* trigonal As1 Br1 Ca2 [P3m1]: LDA theoretical band gap 1.64 eV
* (100) orthorhombic F2 O1 Pb1 Sn1 surface [Pmmn], 15.9 Å film: PBE+D3 theoretical band gap 2.45 eV
* cubic Cu1 In3 Y4 [Im3̄m]: TPSS theoretical band gap 0.00 eV
* monoclinic Hf1 S4 Zr1 [C2/m], isolated sheet, 2 layers: rev-vdW-DF2 theoretical band gap 1.05 eV
* cubic Ba1 H3 Li1 [Pm3̄m]: HSE06@PBE theoretical band gap 3.27 eV
* cubic Al4 Cd1 O8 Zn1 [F4̄3m]: LAK theoretical band gap 4.15 eV
* In3Al2GaN6 [Cm], (010) surface, 10.0 Å film: PBE0@PBE theoretical band gap 2.48 eV
* (001) monoclinic Ge3 Sn4 surface [C2/m], 6.2 Å film: PBE theoretical band gap 0.00 eV
* orthorhombic Pd1 Sn4 [Ccce]: PBEsol theoretical band gap 0.00 eV
* monoclinic Mo2 S3 Se1 [Cm], isolated sheet, 1 layer: PBE+D3(BJ) theoretical band gap 1.69 eV; vs measured: Mo2 S3 Se1 (alloy, P63/mmc): optical gap = 1.79 eV (1 layer, photoluminescence)
* LaLuO3, (11-20) film, about 8 Å thick (on the ordered crystal's own axes): HSE06@PBE theoretical band gap 4.34 eV
* trigonal Ga6 In6 S2 Se9 Te1 [P31m]: HSE06@PBE theoretical band gap 1.22 eV
* Cd2SeTe [P3m1]: GLLB-SC theoretical band gap 0.96 eV
* monoclinic Hg1 Mg2 Se4 Zn1 [Cm]: HSE06@PBE theoretical band gap 1.92 eV
* ferroelectric LiNbO₃: PBE0@PBE theoretical band gap 6.15 eV; vs measured: optical gap = 3.8 eV (single crystal, approximate, absorption edge at 330 nm)
* TaMo2SnS8 [P-6m2]: PBE theoretical band gap 0.00 eV